HSE06@PBE run on zinc-blende BP (F-43m), -0.75% uniaxial strain along [111] finished: computed band gap = 1.91 eV; vs expt.: unstrained BP (F-43m): band gap = 2.1 eV
HSE06@PBE run on rhombohedral Hg1 O2 Pb1 (R-3m), constrained to the BaHgO2 lattice finished: computed band gap = 2.55 eV
r2SCAN run on hexagonal Mo1 N3 Nb2 (P-6m2) finished: computed band gap = 0.00 eV
r2SCAN run on trigonal Be1 S2 Zn1 (P3m1), +1% axial strain in the [0001] direction finished: computed band gap = 3.52 eV
HSE06@PBE run on antifluorite Na2Se (Fm-3m), +3% equibiaxial strain in (001) finished: computed band gap = 2.74 eV
r2SCAN run on tetragonal C2 Si1 Ti1 (P-4m2) finished: computed band gap = 0.56 eV
LDA run on rhombohedral Li5 Zr2 (R-3m) finished: computed band gap = 0.00 eV
optB88-vdW run on NiAs-type PtSn (P63/mmc), under an applied pressure of 2 GPa finished: computed band gap = 0.00 eV; vs expt.: PtSn (B8_1, P63/mmc) at ambient pressure: band gap = 0 eV (a metal, no gap)
LDA run on zinc-blende GaP (F-43m) finished: computed band gap = 1.38 eV; vs expt.: band gap = 2.34 eV (zinc blende, 10 K)
GW (G₀W₀@PBE) run on trigonal ordered Mg0.5Zn0.5O (P3m1), +4.5% axial strain in the [0001] direction finished: computed band gap = 3.40 eV; vs expt.: Mg0.5Zn0.5O (alloy, P63mc): band gap = 4.5 eV (film)
LDA run on cubic Ag1 Ge1 Ni2 (Fm-3m) finished: computed band gap = 0.00 eV
GLLB-SC run on Se1 Zn1 finished: computed band gap = 2.36 eV; vs expt.: band gap = 2.7 eV (bulk)
HSE06@PBE run on hexagonal Cs1 O1 (P63/mmc) finished: computed band gap = 3.60 eV
GW (G₀W₀@PBE) run on Al1 Sb1, +1.5% axial strain in the [001] direction finished: computed band gap = 1.64 eV; vs expt.: unstrained Al1 Sb1 (zincblende, F-43m): band gap = 1.6 eV (0 K)
HSE06@PBE run on rhombohedral Ba1 C1 O3 (R3m) finished: computed band gap = 6.50 eV
PBEsol+SOC run on tetragonal Al1 Mo1 Nb1 Rh1 (P4mm) finished: computed band gap = 0.00 eV
PBEsol run on rhombohedral Cd1 F6 Sn1 (R-3) finished: computed band gap = 3.88 eV
WC run on half-Heusler NaZnAs finished: computed band gap = 0.00 eV
r2SCAN run on B2NP (P-4m2) finished: computed band gap = 0.70 eV
HSE06@PBE run on tetragonal ordered In0.5Ga0.5N (I-42d) finished: computed band gap = 1.48 eV; vs expt.: In0.5Ga0.5N (alloy, wurtzite, P63mc): band gap = 1.75 eV (film, 295 K, optical absorption)
HSE06@PBE run on tetragonal Al2 As1 In1 P2 (I-4m2) finished: computed band gap = 2.18 eV
optB86b-vdW run on trigonal Al1 N2 W1 (P3m1) finished: computed band gap = 0.00 eV
PBEsol run on NaN3 (R-3m) finished: computed band gap = 4.00 eV
PBE+D3(BJ) run on F1 Li1, under an applied pressure of 4.5 GPa finished: computed band gap = 9.87 eV; vs expt.: F1 Li1 (Fm-3m) at ambient pressure: optical gap = 12.6 eV (lowest exciton)